First-principles data

| compound | symmetry | functional | volume [Å³ per atom] | expt. |
|---|---|---|---|---|
| Sc5Ti4N7 | Cm | DFT (r2SCAN) | 11.8 | - |
| BaNiGaO | P4/nmm | DFT (r2SCAN) | 17.8 | - |
| MnFeSnSb2(PO4)6 | R3 | r2SCAN+U | 12.8 | - |
| In3Te2 | P-3m1 | r2SCAN+rVV10 | 31.6 | - |
| Mn2FeN3 | P63/mmc | DFT (r2SCAN) | 10.6 | - |
| Hf3Ta3C5 | Cm | DFT (r2SCAN) | 12.8 | - |
| Ti3Si2 | P4/mbm | DFT (r2SCAN) | 15.1 | - |
| BaAl2Te4 | Fddd | r2SCAN+rVV10 | 35.4 | BaAl2Te4 (P4/nbm): volume = 34.77 Å³/atom (diffraction) |
| GeSb2O6 | P312 | r2SCAN+D4 | 12.2 | - |
| Zn4PSeSBr | I-4 | hybrid DFT (HSE06) | 22.6 | - |
| silver ditungstate | P-1 | DFT (r2SCAN) | 13.7 | volume = 13.88 Å³/atom (diffraction) |
| Mg2BeAsBr3 | P-3m1 | DFT (r2SCAN) | 23.4 | - |